{"compound": "Na5SbF4", "space_group": "P-3m1", "method": "r2SCAN+rVV10", "least plasma energy over polarisations [eV]": 0.00, "share of sunlight that a flat surface absorbs [%]": 50, "plasmonic quality −ε1/ε2 at 633 nm": 0.00, "reflectance at 633 nm [%]": 18}
{"compound": "CaNb2O4", "space_group": "Pbcm", "system": "temperature: 300", "method": "r2SCAN", "lattice thermal conductivity in its best direction at 300 K by the Boltzmann equation in r2SCAN [W/(m K)]": 33.33, "mean lattice thermal conductivity with one isotope of each element at 300 K by the Boltzmann equation in r2SCAN [W/(m K)]": 25.52, "share of the heat-carrying phonons' scattering that is by four-phonon collisions at 300 K by the Boltzmann equation in r2SCAN [%]": 3, "free path beyond which half of the heat is carried at 300 K by the Boltzmann equation in r2SCAN [nm]": 61.3}
{"compound": "CoNiBeAl", "space_group": "F-43m", "method": "a learned potential, which relaxed it where DFT didn't", "volume, as a learned potential alone relaxes it [Å³ per atom]": 10.25, "formation energy, as a learned potential alone relaxes it [eV per atom]": -0.466, "energy above rivals, as a learned potential alone relaxes it [meV per atom]": 65}
{"compound": "K2S3", "space_group": "Cmc21", "method": "r2SCAN", "electronic permittivity": 3.87}
{"compound": "beta-MgPd3", "space_group": "Pm-3m", "method": "PBEsol with the coupling to phonons", "Sommerfeld coefficient γ [mJ/(mol K²)]": 12.75}
{"compound": "RbGa3", "space_group": "I-4m2", "method": "HSE06", "theoretical band gap [eV]": 0.6}
{"compound": "BeCO3", "space_group": "Ama2", "method": "HSE06", "theoretical least direct gap [eV]": 8.01}
{"compound": "CaTaN2", "space_group": "R-3m", "method": "PBEsol, quasi-harmonic to first order", "mean linear thermal expansion at 300 K by PBEsol [10⁻⁶/K]": 8.7, "mean linear thermal expansion from 300 to 1000 K by PBEsol [10⁻⁶/K]": 10.1, "mean Grüneisen parameter at 300 K by PBEsol": 1.94}
{"compound": "Na6H2TeS", "space_group": "Fm-3m", "method": "r2SCAN", "energy of formation [eV per atom]": -0.8}
{"compound": "NaB5C", "space_group": "P4mm", "method": "r2SCAN, of the electrons alone, at long wavelengths", "refractive index": 2.344, "birefringence": 0.101}
{"compound": "Ag2TlSb", "space_group": "P-6m2", "method": "r2SCAN", "density [g/cm³]": 9.30, "energy above competing phases [meV/atom]": 105, "cohesive energy [eV/atom]": 2.50, "states at Fermi level [per eV per atom]": 0.40}
{"compound": "AgScSe2", "space_group": "P3m1", "method": "r2SCAN", "electronic permittivity by r2SCAN": 8.45}
{"compound": "MgNbB4", "space_group": "Immm", "method": "r2SCAN", "phonon-limited resistivity at 300 K along the best direction in r2SCAN [μΩ cm]": 7.49, "ratio of the highest to the lowest resistivity by direction in r2SCAN": 2.19, "phonon-limited resistivity at 77 K by Ziman's formula in r2SCAN [μΩ cm]": 0.61, "rise of the phonon-limited resistivity with temperature at 300 K [% per K]": 0.494, "Drude lifetime of the electrons at 300 K in r2SCAN [fs]": 17.4, "plasma energy in r2SCAN [eV]": 5.28}
{"compound": "L-SbOF", "method": "the Bethe-Salpeter equation (on r2SCAN's bands)", "binding energy of the lowest singlet exciton by the Bethe-Salpeter equation [eV]": 0.505, "height of the first bright exciton above the lowest singlet [meV]": 38, "separation of the lowest singlet from the first that isn't dark [meV]": 38, "height of the lowest singlet exciton above the lowest triplet [meV]": 582.5}
{"compound": "zircon-type LuVO4", "space_group": "I41/amd", "method": "r2SCAN", "density [g/cm³]": 6.29, "energy above competing phases [meV/atom]": -196, "cohesive energy [eV/atom]": 6.64, "experiment": "density 6.266 g/cm³ (zircon-type, single crystal, 296 K, X-ray density, single-crystal X-ray diffraction)"}
{"compound": "CuInTe2", "space_group": "I-42d", "method": "r2SCAN", "electron mass in the lightest direction [mₑ]": 0.06, "electron mass in the heaviest direction [mₑ]": 0.07, "density-of-states mass of the electrons [mₑ]": 0.06, "electrons' distance to the next band at their edge [eV]": 0.97, "electrons' least distance to the next band, among the states near their edge [eV]": 0.86, "hole mass in the lightest direction [mₑ]": 0.50, "experiment": "electron mass 0.155 m_e (density-of-states, n-type, carrier concentration vs temperature), hole mass 0.78 m_e (single crystal, density-of-states mass from hole concentration against temperature)"}